Simulation summary

formula & space group & system & experimental value & functional & remark & result \\
\hline
orthorhombic intermetallic Ca$_6$MgNiPt & Immm, #71 & - & - & DFT (r2SCAN) & - & bulk modulus K 32 GPa \\
cubic lithium copper antimonide Li$_2$CuSb & F$\bar{4}$3m, #216 & wavelength: 650, thickness: 1000, diameter: 30, bias: 2, gap: HSE06, bands: semilocal & - & a photodiode's simulation (drift-diffusion, with HSE06's gap and AMSET on r²SCAN's bands) & - & photodiode cut-off frequency 17.13 GHz; quantum efficiency at a wavelength of 650 nm 100 %; bandwidth-efficiency product 17.13 GHz; saturation current density J$_{sat}$ 2161.9 A/cm² \\
cubic intermetallic Ce$_4$PdGa$_{12}$ & Im$\bar{3}$m, #229 & - & - & DFT (r2SCAN) & - & magnetic moment 0.0 μ_B/atom \\
triclinic SrCo$_2$As$_2$O$_8$ & P$\bar{1}$, #2 & - & - & r²SCAN+U & - & mass density 4.81 g cm⁻³; formation energy with respect to competing phases -10 meV per atom \\
rhombohedral calcium nickel cobalt oxide CaNiCo$_2$O$_6$ & R$\bar{3}$, #148 & - & - & r²SCAN+rVV10 & - & shear modulus G 71 GPa; tensile modulus 181 GPa \\
cubic MoCrSrBaO$_6$ & F$\bar{4}$3m, #216 & double counting: following, bands: r2scan, kelvin: 600 & - & r²SCAN+DMFT at 600 K, paramagnetic, with an assumed rate for phonons & - & ρ(T = 600 K) calculated within DMFT 462 uOhm cm; Seebeck coefficient S at T = 600 K from dynamical mean-field theory -30 μV K⁻¹ \\
hexagonal copper germanide Cu$_7$Ge$_2$ & P$\bar{6}$2m, #189 & - & - & anisotropic Eliashberg theory in r²SCAN & - & superconducting transition temperature from anisotropic Eliashberg theory with the r2SCAN functional 0.0 K \\
triclinic Ba$_4$Ti$_4$CN$_2$F$_{22}$ & P$\bar{1}$, #2 & - & - & r²SCANh & - & calculated minimum direct band gap 3.60 eV; calculated band gap with SOC 3.59 eV; mass density 4.21 g cm⁻³; formation energy with respect to competing phases 30 meV per atom \\
TlCu3In6SiTe13 & P1 & temperature: 300 & - & Boltzmann equation in r²SCAN & - & orientation-averaged phonon thermal conductivity at room temperature from r²SCAN Boltzmann transport calculations 0.27 W/m·K; κ$_{lat}$ along the lowest-conductivity axis (T = 300 K, BTE, r²SCAN) 0.24 W/m·K; lattice thermal conductivity anisotropy ratio κ$_{max}$/κ$_{min}$ at room temperature (BTE, r2SCAN) 1.23; average phonon linewidth-to-frequency ratio at room temperature from the Boltzmann transport equation with r2SCAN 4.98 %; relative coherence contribution to the lattice thermal conductivity at room temperature (BTE, r2SCAN) 45.62 % \\
tetragonal ThAgNTe & P4/nmm, #129 & - & - & r²SCANh & - & calculated electronic band gap 2.2 eV \\
orthorhombic yttrium hafnium nitride YHfN$_2$ & Pmmn, #59 & - & - & DFT (r2SCAN) & - & cell volume per atom 13 Å3/atom \\
orthorhombic intermetallic HoScHg(102) surface & Pnma, #62 & - & - & DFT (r2SCAN) & - & surface energy per unit area 1.4 J m-2 \\
GaCsS$_2$-mC16 & - & - & - & TASK & - & calculated electronic band gap 4.6 eV \\
monoclinic indium titanium selenide In$_2$TiSe$_5$ & C2/m, #12 & - & - & DFT (r2SCAN) & - & cell volume per atom 26 Å3/atom \\
trigonal nickel beryllium silicide Ni$_4$Be$_5$Si$_2$(10$\bar{1}$0) surface & P$\bar{3}$m1, #164 & spin-unpolarized & - & DFT (PBEsol) & - & electron work function 4.6 eV \\
Al2S3 & Cmc21 & temperature: 300 & - & hybrid DFT (HSE06) & - & κ$_L$ along the highest-κ$_L$ direction (BTE, HSE06, 300 K) 13.23 W/m·K; mean phonon thermal conductivity κ$_{ph}$ at room temperature for isotopically pure material (Boltzmann transport, HSE06) 10.94 W/m·K; relative contribution of four-phonon processes to the scattering of heat-carrying modes at room temperature, from the Boltzmann transport equation with HSE06 13.6 %; phonon mean free path at 50% cumulative lattice thermal conductivity at room temperature (BTE, HSE06) 81.0 nm; BTE-calculated a-axis lattice thermal conductivity κ$_L$ at room temperature at the HSE06 level 8.67 W/m·K; κ$_L$ along b at room temperature (BTE, HSE06) 10.71 W/m·K \\
tetragonal Ba$_2$OTe & P4/nmm, #129 & - & volume = 31.49 Å³/atom (200 K, diffraction) & r²SCAN+rVV10 & - & cell volume per atom 32 Å3/atom \\
lithium niobate-type zinc metagermanate & - & temperature: 300, bands: hse06, carriers: electrons, doping: 19 & - & strained cells' levels (r²SCAN, without spin-orbit coupling) & - & electron deformation potential 11.7 eV \\
trigonal copper iridium telluride CuIrTe$_2$(10$\bar{1}$3) surface & P$\bar{3}$m1, #164 & - & - & DFT (PBEsol) & - & surface energy per unit area 0.7 J m-2 \\
rhombohedral scandium tungsten oxide Sc$_6$WO$_{12}$(10$\bar{1}$4) surface & R$\bar{3}$, #148 & - & - & DFT (r2SCAN) & - & surface energy per unit area 1.3 J m-2 \\
Lu2MoO6 & C2/c & - & - & r²SCAN+U & - & cell volume per atom 12 Å3/atom \\
orthorhombic sulfuryl chloride (SO$_2$Cl$_2$) & Fdd2, #43 & (001)-oriented surface & - & r²SCAN+rVV10 & may be polar & surface energy per unit area 0.2 J m-2 \\
rhombohedral aluminum silicide Al$_4$Si & R$\bar{3}$m, #166 & - & - & DFT (r2SCAN) & - & r.m.s. velocity on the Fermi surface 14.29 10⁵ m/s; plasma frequency ω$_p$ along a 11.12 eV; plasma frequency along the b axis 11.12 eV; plasma frequency ω$_p$ along c 11.04 eV \\
CsCuO2 & R-3 & - & - & r²SCAN+U & - & calculated minimum direct band gap 0.90 eV; calculated band gap with SOC 0.89 eV \\
monoclinic cesium thallium gallium telluride Cs$_2$TlGaTe$_4$ & C2, #5 & - & - & DFT (r2SCAN) & - & cell volume per atom 44 Å3/atom \\
Hg3Mo8Se16 & P-3m1 & - & - & r²SCAN+rVV10 & - & mass density 7.25 g cm⁻³; formation energy with respect to competing phases 23 meV per atom; atomization energy per atom 4.11 eV per atom \\
monoclinic boron trioxide (B$_2$O$_3$) & Cm, #8 & (010)-oriented surface & B2O3 (phase not stated): mean surface energy = 0.096 J/m² (solid) & DFT (r2SCAN) & - & surface energy per unit area 0.6 J m-2 \\
orthorhombic mercury tin arsenide HgSn$_2$As$_2$ & Pnnm, #58 & - & - & r²SCANh & - & calculated minimum direct band gap 0.90 eV; mass density 6.92 g cm⁻³; formation energy with respect to competing phases 13 meV per atom \\
NiWO(PO4)2 & Pnma & - & - & r²SCAN+U, with HSE06's ε∞ & - & maximum zone-center phonon frequency with LO-TO splitting 1245 1/cm; maximum principal refractive index n$_{max}$ 1.86 \\
orthorhombic WTaDyCaN$_4$ & Pmma, #51 & - & - & DFT (r2SCAN) & - & cell volume per atom 12 Å3/atom \\
Cr9O14 & R32 & - & - & r²SCAN+U & - & largest atomic magnetic moment 2.41 μB; saturation magnetisation μ_0M_s 0.00 T; lowest energy among non-FM spin configurations, referenced to FM -43 meV per magnetic atom \\
tetragonal GaPt$_5$Ti$_5$Ge$_2$Si$_2$ & I$\bar{4}$m2, #119 & - & - & DFT (r2SCAN) & - & heat of formation -1.0 eV per atom \\